DFT results

PET-OMat-S (machine-learned potential) gives a trigonal HfTiN(11-20) slab (P3m1) (slab thickness = 15.5 Å) a γ_surf of 2.07 J m⁻².
r2SCAN gives L21 Mn2VAl (remark: doubtful) a DOS within ~0.4 eV of EF of 0.430 states/eV per atom, a near-EF spin polarization of 10.90 % and a max. atomic spin moment ms of 3.372 μB. In the lab, it shows an ordered moment of 1.5 μB (for Mn, give or take 0.3, by neutron diffraction).
HSE06 predicts that MgScCu2 (Fm-3m) has a DOS within ~0.2 eV of EF of 0.541 states/eV per atom and a mean Fermi speed of 6.144 10⁵ m/s.
r2SCAN predicts that a neutral vanadium antisite on the tellurium site (next to 3 Mn) in a sheet of VMn3Te8 (calculated in a cell of 36 atoms) (remark: doubtful: the moment doesn't fit the electron count, so bands are partly filled on this k-mesh) has a net spin magnetization integrated over the cell of 37.38 μB and a max. atomic spin moment ms of 3.887 μB.
r2SCAN+SOC predicts that an orthorhombic GeSi3C3Sn(010) slab (Amm2) (slab thickness = 6.9 Å) (remark: doubtful) has a DOS within ~0.2 eV of EF of 0.404 states/eV per atom.
r2SCAN+rVV10 gives a tetragonal TiBi2(101) slab (I4/mcm) (slab thickness = 4.5 Å) a vacuum work function of 4.21 eV.
r2SCAN gives tetragonal CaAgF4 (I4/mcm) a volume per atom of 13.7 Å^3/atom.
HISS gives Mn2FeGe (F-43m) a DOS within ~0.2 eV of EF of 0.590 states/eV per atom, a near-EF spin polarization of -56.22 % and a max. atomic spin moment ms of 3.651 μB.
BEEF-vdW predicts that the neutral point defect V_Sc (next to 4 Co, 6 Sc and 4 Zn) in tetragonal Sc3CoZn2 (P4/mmm) (24-site supercell, all Δμ = 0 relative to the elemental phases) (remark: doubtful: it includes the strain energy of another functional's geometry) has a defect formation energy of 2.26 eV.
HSE06 gives the (110) surface of Ti2CO (I41/amd) (4.5 Å film) a computed VBM–CBM gap of 0.00 eV.
r2SCAN gives a rhombohedral Sc4Ru2ZnGa(11-20) slab (R-3m) (slab thickness = 9.1 Å) a γ_surf of 1.54 J m⁻².
r2SCAN gives LaPd3Sn (Imma) a volume per atom of 21.1 Å^3/atom.
PET-MAD-S 1.6 (machine-learned potential) gives Mg3Zr4 (I4/mmm) a wavenumber of the lowest-lying optical phonon at the Brillouin zone centre (negative if imaginary) of 48.07 cm⁻¹.
r2SCAN+SOC predicts that the point defect Ti_V in cubic V2MoMn (Fm-3m) (doped with 25% titanium) has a DOS within ~0.4 eV of EF of 0.792 states/eV per atom.
LDA gives the point defect Sb_Ta in rhombohedral TaS2 (R-3m) (substitution level 1/8) a DOS within ~0.4 eV of EF of 0.420 states/eV per atom.
PET-OMat-S (machine-learned potential) predicts that monoclinic TaMo10 (C2/m) has a formation energy per atom of -0.05 eV per atom.
HSE06 gives triclinic SrMgHfZrSb4 (P-1) a computed VBM–CBM gap of 0.00 eV.
MS-B86bl gives Al substituting for Ga (next to 3 P) in Ga3B2P3Sb2 (R3m) (8.33% Al) (remark: doubtful: differences from other cells or methods may come from unequal k-meshes, smearings or other settings) a DOS within ~0.4 eV of EF of 0.118 states/eV per atom.
r2SCAN+SOC predicts that the neutral point defect C_i in monoclinic Zr4SiC2 (P21/m) (28-site supercell, all Δμ = 0 relative to the elemental phases) (remark: doubtful: it includes the strain energy of another functional's geometry) has a defect formation energy of 0.33 eV.
PBEsol predicts that a rhombohedral Pt2PdNi4(11-20) slab (R3m) (slab thickness = 6.6 Å) has a magnetic moment per atom of 0.57 μB per atom.
LDA gives orthorhombic Zr3ZnO (Cmcm) a DOS within ~0.2 eV of EF of 0.740 states/eV per atom.
PET-OMat-S (machine-learned potential) gives tetragonal Hf3Mn2Ag (P4/mmm) a formation energy per atom of -0.17 eV per atom.
HSE06 gives tetragonal Sr14CaMg (P4/mmm) a DOS within ~0.4 eV of EF of 1.026 states/eV per atom.
r2SCAN predicts that P substituting for O in Ba2ScSbO6 (Fm-3m) (1 in 24) has an average of the 2 shortest interatomic distances from the doping site of 2.339 Å and a ΔV/V (per-atom volumes) of 4.030 %.